Simulation summary

We ran mBJ on ordered In0.2Al0.8P0.2Sb0.8 (I-4) and found that its directionally averaged hole effective mass (harmonic mean) is 0.282 mₑ.
In the lab, CoFe (Pm-3m) shows an ordered moment of 2.9 μB (for Fe). When CoFe (C2/m) is calculated with mBEEF, the density of electronic states g(E) within roughly 0.2 eV on either side of the Fermi level is 0.984 states/eV per atom, the mean Fermi velocity ⟨vF⟩ is 2.674 10⁵ m/s, the spin polarization near EF is -73.64 % and the maximum local spin moment is 2.623 Bohr magnetons.
When ordered Mg0.25Zn0.75Se (P-43m) is calculated with WC, the calculated Eg is 1.44 eV.
We ran HSE06 hybrid DFT on CuAuLi8 (I41/a) (+1% biaxial strain in the (001) plane, other dimensions held) and found that its density of electronic states g(E) within roughly 0.4 eV on either side of the Fermi level is 0.325 states/eV per atom.
When WFe3Si2 (P4/mmm) (at 12 GPa) is calculated with r2SCAN+rVV10, the density of electronic states g(E) within roughly 0.2 eV on either side of the Fermi level is 0.382 states/eV per atom.
We ran DFT (PBEsol) on CuFe3Pt4 (P4/mmm) and found that its density of electronic states g(E) within roughly 0.2 eV on either side of the Fermi level is 0.647 states/eV per atom, its spin polarization near EF is -26.92 %, its arithmetic mean of the Voigt and Reuss shear moduli is 100.9 GPa, its modulus of elasticity (Hill average) is 263.9 GPa, its elastic stiffness constant C11 is 413.9 GPa and its elastic stiffness constant C12 is 102.6 GPa.
When C26H16O2 (P21/c) (+2% (010) biaxial strain) is calculated with r2SCAN+D3(BJ), the electron band mass is 1.78 mₑ.
When Mg2SnO3 (P2/m) is calculated with r2SCAN meta-GGA, the atomic volume is 12.2 Å³ per atom.
When CFSr (C2/m) (-4.5% (001) biaxial strain) is calculated with HSE06 hybrid DFT (remark: doubtful), the directionally averaged hole effective mass (harmonic mean) is 5.037 mₑ.
When Ti3Co4Ag (P3m1) is calculated with DFT (PBEsol), the atomic volume is 13.2 Å³ per atom.
When Sr2CaBi2 (Cmc21) is calculated with r2SCAN meta-GGA (remark: doubtful: it relaxed to a cell whose proportions differ from the given one's by over 8%), the arithmetic mean of the Voigt and Reuss shear moduli is 14.24 GPa, the modulus of elasticity (Hill average) is 35.91 GPa, the Poisson's ratio (Voigt–Reuss–Hill average) is 0.261, the polycrystalline longitudinal elastic wave velocity vl is 2.877 km/s and the isotropic aggregate VS is 1.636 km/s.
As measured, Ag3AsO4 (P-43n) has a volume of 14.31 Å³/atom (diffraction). When silver arsenate (Ag3AsO4) (R3c) is calculated with DFT (PBEsol), the atomic volume is 14.2 Å³ per atom.
When Ca2Cd4GaZn3 (P-4m2) is calculated with SCAN (remark: doubtful), the density of electronic states g(E) within roughly 0.2 eV on either side of the Fermi level is 0.402 states/eV per atom.
We ran mBEEF on NdPd2Sn2 (I4/mmm) and found that its atomic volume is 22.7 Å³ per atom.
When ordered Hf0.5Ti1.5Sn (P-3m1) (P-3m1-ordered, unlike-pair fraction 43%) is calculated with r2SCAN meta-GGA, the enthalpy of formation is -0.32 eV atom⁻¹.
We ran DFT (PBEsol) on GaInLaPd2Sc (P2/m) and found that its enthalpy of formation is -0.78 eV atom⁻¹.
When NpRh2Si2 (I4/mmm) is calculated with DFT (PBEsol), the density of electronic states g(E) within roughly 0.2 eV on either side of the Fermi level is 1.903 states/eV per atom, the spin polarization near EF is 73.05 % and the maximum local spin moment is 3.426 Bohr magnetons.
When Fe3N (P6322) is measured, the net moment is 1.5 μB/atom. When ε-triiron nitride (parallel spins) is calculated with DFT (PBEsol), the total magnetic moment per atom is 1.43 μB per atom.
We ran DFT-LDA on C2GaGeHf4 (P-6m2) and found that its enthalpy of formation is -0.88 eV atom⁻¹.
We ran r2SCAN meta-GGA on FeIr3 (Pm-3m) (on the lattice of UIr3) and found that its bulk modulus B0 is 119 GPa.
We ran PBEsol+DMFT on C4LaNi2 (I41/amd) (at the lattice parameters of LaNi2O4) and found that its max. long-lived d moment (PM state) is 0.000 Bohr magnetons, its max. instantaneous d moment is 0.986 Bohr magnetons and its mass enhancement factor is 1.032.
When C8H20AsLiO4 (C2/c) (at 12 GPa) is calculated with rVV10, the min. optical phonon freq. at Γ (imag. as negative) is 40.64 cm-1.
When In3Pd2Y3 (P-62m) (-2.4% equibiaxial strain in (0001), other strain components zero) is calculated with r2SCAN+D3(BJ), the density of electronic states g(E) within roughly 0.2 eV on either side of the Fermi level is 0.562 states/eV per atom, the elastic strain energy is 17.68 meV atom⁻¹ and the mean in-plane normal stress in the tension-positive convention is -5.368 GPa.
We ran PET-OMat-S (machine-learned potential) on MnFeAu4Pd3 (P-1) (P-1 order with 100% unlike pairs) and found that its arithmetic mean of the Voigt and Reuss shear moduli is 39.72 GPa, its modulus of elasticity (Hill average) is 108.7 GPa, its highest phonon frequency at q = 0 for the cell used in the calculation is 187.1 cm-1, its relative energy E_rel (reference: Cm ordering) is -0.251 meV atom⁻¹, its Poisson's ratio (Voigt–Reuss–Hill average) is 0.368 and its polycrystalline longitudinal elastic wave velocity vl is 3.686 km/s.
When CaMg (Pm-3m) is calculated with MS-B86bl (remark: doubtful), the mean Fermi velocity ⟨vF⟩ is 5.920 10⁵ m/s.
We ran DFT (PBEsol) on Al4Co3 (I4/mmm) (+1.5% (001) biaxial strain) (remark: doubtful) and found that its magnetocrystalline anisotropy energy E_MCA (positive favors an easy axis) is -0.070 meV atom⁻¹.
When Al2Ba3GaIr3Sr3 (Cm) (-0.8% uniaxial strain parallel to [010]) is calculated with MACE-MPA-0 (machine-learned potential), the atomic volume is 35.3 Å³ per atom.
When CaPb2S3 (I4/mmm) is calculated with DFT (PBEsol), the enthalpy of formation is -1.11 eV atom⁻¹.
When C4CuInN4 (P-43m) is calculated with HSE06 hybrid DFT (remark: doubtful), the directionally averaged hole effective mass (harmonic mean) is 7.700 mₑ.
We ran DFT (PBEsol) on Cu4LiS4 (P-3m1) and found that its atomic volume is 15.4 Å³ per atom.
When Al4GaN5 (I-4m2) is calculated with DFT (PBEsol), the elastic stiffness constant C33 is 280.5 GPa, the elastic stiffness constant C44 is 173.1 GPa, the Poisson's ratio (Voigt–Reuss–Hill average) is 0.256, the Vickers hardness (empirical model) is 17.55 GPa, the polycrystalline longitudinal elastic wave velocity vl is 9.581 km/s and the isotropic aggregate VS is 5.487 km/s.
When beryllium sulfide (BeS) (P-3m1) is calculated with DFT-LDA, the directionally averaged hole effective mass (harmonic mean) is 0.735 mₑ.